Re2WMoO12 (rhenium tungsten molybdenum oxide) [P4mm] (+0.8% biaxial strain parallel to (001)) was studied in PBEsol, where its strain normal to the (001) plane equals -0.491 %.
Al3 As1 P2 [P3m1] (applied [1-100]–[11-20] shear of +2.25%) was studied in GW (G₀W₀@LDA), where its computed band gap equals 1.7 eV.
Rb2PbCdCl6 [P4/mmm] (at 3 GPa) was studied in HSE06@PBE, where its computed smallest direct gap equals 2.573 eV.
intermetallic Fe3CoNi2 [Pmmm] was studied in MEAM (force field) (remark: doubtful: it relaxed to a cell whose proportions differ from the given one's by over 8%), where its volume equals 12 Å³/atom.
Within r²SCAN, Hf3AlC2 MAX phase [P63/mmc] is found to have a volume of 15 Å³/atom.
dilead trioxide [Cmcm] (under uniaxial strain of +2% in the [100] direction) was studied in PBEsol, where its electron effective mass equals 0.50 m_e.
intermetallic ScTaMo2 [P2/m] (+2% (001) biaxial strain, out-of-plane dimension fixed) was studied in PBE, where its mean distance to the nearest neighbour equals 2.807 Å, its shortest distance from Ta to its first shell of neighbours equals 2.791 Å and its longest distance from Ta to its first shell of neighbours equals 3.328 Å.
Within PBEsol, YSc2N3 [P-3m1] (+1% uniaxial strain along [0001]) (remark: without LO-TO splitting) is found to have a highest zone-center phonon of 609 cm-1.
Pb5Si6 (lead silicide) [C2/c] (at p = 6 GPa) was studied in TPSS, where its volume equals 22 Å³/atom.
Within GFN1-xTB (tight binding), W4Se7Te [Pm] (-1.6% biaxial strain in the (001) plane) (remark: doubtful: it relaxed to a cell whose proportions differ from the given one's by over 8%) is found to have a volume of 18 Å³/atom.
Sn2ZrS6 (tin zirconium sulfide) [P-3m1] was studied in GLLB-SC, where its electron effective mass equals 0.63 m_e.
ordered AlP0.5As0.5 [P3m1] (under uniaxial strain of +2% in the [0001] direction) was studied in PET-OMAD-S (machine-learned potential), where its energy relative to the unstrained cell equals 3.415 meV/atom and its uniaxial stress, positive in tension equals 2.524 GPa.
SnSi5Ge6 [P-4m2] (+2.25% shear strain between [110] and [001]) was studied in GLLB-SC, where its hole mass (harmonic mean over directions) equals 0.131 m_e.
InAlO3 (indium aluminum oxide) [R32] was studied in MACE-MPA-0 (machine-learned potential), where its elastic constant C44 equals 79.93 GPa.
Cl2 N2 Nb1 Sb1 [R3m] (applied [1-100]–[0001] shear of +2.25%) was studied in PBE+D3(BJ), where its mean distance to the nearest neighbour equals 2.308 Å, its shortest distance from Nb to its first shell of neighbours equals 2.018 Å and its longest distance from Nb to its first shell of neighbours equals 2.082 Å.
CsCu2Cl3 (cesium copper chloride) [Cmcm] was studied in PBE, where its lowest optical phonon at the zone centre (negative if imaginary) equals -64.94 cm⁻¹.
Cd1 H2 O4 Si1 [Pm] was studied in PBEsol, where its mean distance from the Si site to its 6 nearest neighbours equals 1.836 Å.
Within LDA, HfMoSe4 (hafnium molybdenum selenide) [P-6m2] (at p = 6 GPa) is found to have a density of states at the Fermi level of 0.248 states/eV per atom.
Within PBEsol, orthorhombic lanthanum titanium trioxide [Pnma] (-0.75% biaxial strain parallel to (001)) is found to have an energy relative to the unstrained cell of 1.119 meV/atom and a mean in-plane stress, positive in tension of -1.880 GPa.
C1 Ge1 O2 Sr6 [Imm2] was studied in BLYP+D3(BJ), where its volume equals 24 Å³/atom.
Co2SiO4 [Fd-3m] (-1.5% biaxial strain in the (001) plane) was studied in PBE, where its volume equals 10 Å³/atom. In experiments on unstrained Co2SiO4 (Pnma), the volume is 10.57 Å³/atom (diffraction).
intermetallic CoNi3Al4 [Pm] was studied in PBE, where its density of states within about 0.2 eV of the Fermi level equals 0.435 states/eV per atom.
Within PBEsol, RuCo2Si6 [P-3m1] (-1% biaxial strain in the (11-20) plane) is found to have a volume of 13 Å³/atom.
Within RPBE, Mn2 O1 Se1 [P-4m2] (remark: doubtful: it includes the strain energy of another functional's geometry) is found to have a formation energy of -0.9 eV/atom.